First-principles data

Compound  Space group  System  observed  Method  Remark  Formation energy per atom [eV/atom]
TlCuSnN2  P-4m2  -  -  PET-OMat-S (machine-learned potential)  -  0.65
TiNbSi2  Cmmm, #65  -  -  LDA  -  -0.50
NbTaLi2Se6  R3, #146  -  -  MACE-MPA-0 (machine-learned potential)  -  -0.81
Ta2Si4CGe5  P3m1, #156  -  -  r2SCAN  doubtful: it relaxed to a cell whose proportions differ from the given one's by over 8%  0.51
TiCoLi2O4  P1, #1  ordered P1 structure  -  PBE  not the ground state  -2.09
TiAl2MgO6  P4/mmm, #123  -  -  AM05  doubtful: it includes the strain energy of another functional's geometry  -2.51
AgNb3  P2/m, #10  -  -  PET-OMAD-S (machine-learned potential)  -  0.16
ordered Hf0.8Ti0.2N  C2/m, #12  -  -  PBEsol  -  -1.96
ZnHgSSe  P3m1, #156  -  -  AM05  doubtful: it includes the strain energy of another functional's geometry  -0.40
SnMoTe4  P3m1, #156  -  -  rVV10  -  0.05
BiSb3Se3Te3  -  sheet  -  PBEsol  -  -0.17
lead fluoride  P42/mnm, #136  -  PbF2 (phase not stated): formation enthalpy -159.5 kcal/mol (298 K)  PET-MAD-S 1.6 (machine-learned potential)  -  -2.51
Al3P2As  Cm  -  -  PBEsol  -  -0.53
CuRuCo  I4mm, #107  -  -  PBE  -  0.22
InAl2P3  I-4m2  -  -  PET-MAD-S 1.6+D3(BJ) (machine-learned potential)  -  -0.58
InBNSb  Cm, #8  -  -  PET-OMat-S (machine-learned potential)  doubtful: it includes the strain energy of another functional's geometry  0.40
NbHfSiGe  Pmm2, #25  -  -  PET-OMAD-S (machine-learned potential)  -  -0.46
ordered CdS0.5Se0.5  P4/mmm, #123  -  -  MS2  doubtful: it includes the strain energy of another functional's geometry  -0.49
cubic perovskite MoBaO3  -  -  formation enthalpy -1228 kJ/mol (cubic perovskite, powder, 298.15 K, oxygen bomb calorimetry)  PBE  doubtful: it includes the strain energy of another functional's geometry  -2.35
Hg3ScC  Pm-3m, #221  -  -  PET-OMat-S (machine-learned potential)  -  0.91
NbHfCN  P4/mmm, #123  -  -  PET-OMAD-S (machine-learned potential)  -  -1.19
HgLa2GeO6  P4/mmm, #123  -  -  PBEsol  -  -1.95
VWN2  Imm2, #44  -  -  PBEsol  -  -0.95
MgCdZnO3  P3m1  -  -  PBE  doubtful: it includes the strain energy of another functional's geometry  -1.64